Mg5ZnO6 (space group P4/mmm), Au substituting for Zn, 1 in 4
functional: PBEsol
calculated largest Eg near the Fermi energy: 0.539 eV
calculated E_LUMO − E_HOMO: 0.000 eV

KB2SbO6 (space group R-3), neutral native oxygen interstitial (O_i), supercell of 40 atoms
functional: PBEsol
calculated largest Eg near the Fermi energy: 3.225 eV
calculated E_LUMO − E_HOMO: 3.225 eV

Zn4Se3Te (space group Pmm2), I substituting for Te, 1 in 4
functional: r2SCAN+D3(BJ)
calculated largest Eg near the Fermi energy: 1.370 eV
calculated E_LUMO − E_HOMO: 0.000 eV

scheelite-type ZrSiO4, germanium substituting for silicon (GeSi), substitution level 1/8
functional: ωB97X
calculated largest Eg near the Fermi energy: 11.42 eV
calculated E_LUMO − E_HOMO: 11.42 eV
observed: undoped ZrSiO4 (amorphous): band gap 6.0 eV

NaTePO5 (space group P-1)
functional: HSE06
calculated largest Eg near the Fermi energy: 5.223 eV
calculated E_LUMO − E_HOMO: 5.223 eV
observed: band gap 3.83 eV (powder, 298 K, UV-vis-NIR diffuse reflectance)

Ni2Mo3O8 (space group P63mc)
functional: HSE06
calculated largest Eg near the Fermi energy: 2.756 eV
calculated E_LUMO − E_HOMO: 2.756 eV
largest atomic spin magnetic moment: 1.742 μB
observed: band gap 1.7 eV (polar hexagonal A2Mo3O8 (kamiokite type), single crystal, optical transmittance), ordered moment 1.1 μB (hexagonal, polar honeycomb M2Mo3O8 type, single crystal, for Ni, 2 K, single-crystal neutron diffraction)

HfS2 (space group I41/amd)
functional: PBEsol
calculated largest Eg near the Fermi energy: 0.392 eV
calculated E_LUMO − E_HOMO: 0.392 eV
observed: HfS2 (hexagonal): band gap 2.0 eV (indirect)

RbTlS5 (space group Cm)
functional: HSE06
calculated largest Eg near the Fermi energy: 2.539 eV
calculated E_LUMO − E_HOMO: 2.539 eV